First-principles data

Formula	Space group	expt.	Method	Remark	E_f [eV/atom]
Mg2LiTlSe4	Cm	-	LDA+SOC	doubtful: it includes the strain energy of another functional's geometry	-0.90
EuMg2Au	Cmcm	-	r²SCAN	-	-0.54
ZrCdGa2	P4/mmm	-	HSE	-	-0.43
AgGeP	R3m	-	RPA@r2SCAN	-	0.04
Al1 Fe1 Mn1 W1	F4̄3m, No. 216	-	GGA-PBEsol	-	-0.29
MgRuAs	P-62m	-	LDA	-	-0.36
Br2 I1 Lu1	Cmcm, No. 63	-	GGA-PBEsol	-	-1.79
ZrGeO4	I41/amd	-	MACE-MPA-0 (machine-learned potential)	-	-2.67
Si4 Ta4 Ti3 Zr1	I4mm, No. 107	-	r2SCAN+SOC	-	-0.59
Ag2 S1 Sn1 Te2	P3m1, No. 156	-	PET-OMAD-S (machine-learned potential)	-	-0.13
Al3 Co1 Mg2	P6₃/mmc, No. 194	-	r2SCAN+rVV10	-	-0.16
CuInS2	Pmn21	CuInS2 (I-42d): formation enthalpy = -222 kJ/mol (give or take 0.034, from 902 to 1,110 K, by Knudsen-cell mass spectrometry)	r²SCAN	-	-0.59
Hf1 Te2	I4/mmm, No. 139	-	MACE-MPA-0 (machine-learned potential)	doubtful: it includes the strain energy of another functional's geometry	-0.34
Cs1 K1 O2 Tl2	Cm, No. 8	-	HSE	-	-0.89
Ca1 Mg1 S3 Sr1	C2/c, No. 15	-	GGA-PBEsol	-	-1.91
Ge1 Nb5	Cmmm, No. 65	-	BLYP	doubtful: it includes the strain energy of another functional's geometry	-0.06
Lu4 S3 Se1 Te3	C2, No. 5	-	PET-OMAD-S+D3(BJ) (machine-learned potential)	-	-1.49
Ga2 Ge2 La1 Y1	P3̄m1, No. 164	-	MS2	doubtful: it includes the strain energy of another functional's geometry	-0.74
Mo1 O6 Ta1 V2	R3, No. 146	-	MS1	doubtful	-2.33
Cu2 Mn1 S4 Zr1	Fmm2, No. 42	-	WC	doubtful: it includes the strain energy of another functional's geometry	-0.77
As3 Ga1 In3 Sb1	R3m, No. 160	-	r2SCAN+SOC	-	-0.35
RuPt5Al6	C2/m	-	r²SCAN	-	-0.99
ordered Ga₀.₆Al₀.₄Bi	C2, No. 5	-	r2SCAN+D4	-	0.01
NiZnSi	P42/mmc	-	GGA-PBEsol	-	-0.20